First-principles data

According to r2SCAN meta-GGA, a Vac_Te⁰ center (site 1 of 2) in Sc₆Te₃SeS₂ (No. 12) (36-atom supercell) has an average outward movement of the atoms coordinating the defect site of -0.011 Å and a largest displacement magnitude among host-lattice atoms of 0.052 Å.
At the MS0 level, platinum tribromide (No. 15) (remark: doubtful: it includes the strain energy of another functional's geometry) shows a formation energy of -0.32 eV atom⁻¹. In the lab, PtBr3 (R-3) shows a formation enthalpy of -120.9 kJ/mol (298 K).
At the r2SCAN meta-GGA level, a Nᵢ⁰ center in B₃N₂As (No. 156) (48-atom supercell) shows an electronic density of states near the Fermi level (within about 0.4 eV) of 0.050 states/eV per atom.
At the DFT (PBEsol) level, a Vac_P⁰ center in ordered InP₀.₅As₀.₅ (No. 156) (36-atom cell, chemical potentials of the pure elements) (remark: doubtful) shows a defect formation energy of 2.26 eV.
At the SG4 level, a (10-11) surface slab of Sn₅Pt₂ (ca. 8 Å thick) shows a vacuum work function of 4.09 eV.
At the OFR2 level, the (101) surface of Ca3Mg4 (I4/mmm) (11.1 Å film) (remark: doubtful) shows an electronic density of states near the Fermi level (within about 0.2 eV) of 0.730 states/eV per atom.
At the HSE06 hybrid DFT level, an As_Sb center (8-fold site) in TiLa₃Sb₅ (No. 193) (1-in-20 replacement) shows an electronic density of states near the Fermi level (within about 0.4 eV) of 0.245 states/eV per atom.
According to DFT (PBEsol), Ga substituting for Si in FeCoSi (Pnma) (12.5% Ga) has an electronic density of states near the Fermi level (within about 0.4 eV) of 1.055 states/eV per atom, a spin polarization ratio near the Fermi energy of -32.81 %, a total magnetization of the cell of 17.18 μ_B and a maximum site-projected spin moment of 2.075 μ_B.
At the r2SCAN meta-GGA level, Al₅AuRu₄(101) surface (No. 123) (8.9 Å thick layer) shows a γ_surf of 2.50 J/m².
At the HSE06 hybrid DFT level, a Vac_P⁰ center in Nb₃TaAs₂P₂ (No. 5) (32-atom supercell) shows an electronic density of states near the Fermi level (within about 0.4 eV) of 0.284 states/eV per atom.
At the r²SCAN+D3(BJ)-ATM level, a Sb_Ti center in TiAg₂Li₂S₄ (No. 121) (1-in-4 replacement) shows a total magnetization of the cell of 1 μ_B and a maximum site-projected spin moment of 0.147 μ_B.
At the r2SCAN meta-GGA level, an As_Si center in Cr3Si-type Nb₃Si (1-in-8 replacement) shows a substitution energy of -0.13 eV.
At the r²SCAN+D3(BJ) level, BiSbSe₂Cl₂ (No. 6) shows a shear modulus (VRH average) of 9.64 GPa, a Hill Young's modulus E_H of 24.85 GPa, an energy relative to the composition-weighted average of SbSeCl and BiSeCl in their P21/m forms of 1.135 meV per atom and a ν (Hill average) of 0.288.
According to HSEsol, AlNiS₂(110) surface (No. 122) (3.7 Å thick layer) has a total magnetic moment per atom of 0.25 μ_B/atom.
According to DFT (PBEsol), a Va_Cr⁰ center (14-fold site) in Cr₃V₂ (No. 139) (25-atom supercell) has an electronic density of states near the Fermi level (within about 0.4 eV) of 0.919 states/eV per atom.
At the DFT (PBEsol) level, MoW₃Ge₂Si₆ (No. 12) shows a bulk modulus B_0 of 219 GPa.
According to DFT (PBEsol), an Ag_Cu⁰ center (14-fold site) in Al₈Cu₃Ag₂ (No. 65) (26-atom cell, chemical potentials of the pure elements) has a defect formation energy of 0.62 eV.
At the HSE12 level, Zn₂MgO₃(10-10) surface (No. 164) (10.4 Å thick layer) shows a calculated smallest direct gap of 1.782 eV. When Zn2MgO3 (alloy, P63mc) is measured, the band gap is 3.99 eV (film, optical transmission).
According to r2SCAN meta-GGA, La4PtAu2Pb (Cm) has a density of 9.777 g cm⁻³, a ⟨d_NN⟩ of 3.084 Å, a lattice constant a of 8.470 Å, a cell length b of 9.376 Å, a c-axis length of 12.25 Å and a β angle of the conventional unit cell of 109.3 deg.
At the MS-PBEl level, Al₁₀CuCoW₄ (No. 123) shows an electronic density of states near the Fermi level (within about 0.4 eV) of 0.264 states/eV per atom, a spin polarization ratio near the Fermi energy of -33.12 % and a maximum site-projected spin moment of 1.597 μ_B.
According to MACE-MPA-0 (machine-learned potential), Al₂Au₂Sr(100) surface (No. 139) (8.6 Å thick layer) has a γ_surf of 0.87 J/m².
At the DFT (PBEsol) level, an Al_Fe center (next to 3 Co, 7 Fe and 4 Ge) in CoFe₄Ge₂ (No. 166) (1-in-16 replacement) shows a substitution energy of 0.33 eV.
At the HSE06 hybrid DFT level, Mg2GeO4 (Fd-3m) (remark: doubtful: it includes the strain energy of another functional's geometry) shows a formation energy of -2.47 eV atom⁻¹.
According to r2SCAN meta-GGA, a Hf_In center in rock-salt indium phosphide (No. 225) (12.5% Hf doping) has a lattice constant a of 5.483 Å, an average distance from the dopant site to its 6 nearest neighbors of 2.685 Å and a volume change per atom of -0.625 %.